First-principles data

According to the RPA on the volume (on PBEsol's orbitals), Rb$_3$Sb$_2$Br$_9$ in P$\bar{3}$m1, No. 164 has a volume by the RPA of 35.46 Å³ per atom. Measurements on it find a volume of 37.89 Å³/atom (diffraction).
According to the RPA on the volume (on PBEsol's orbitals), Cd3AsAt3 in Pm has a volume by the RPA of 37.86 Å³ per atom.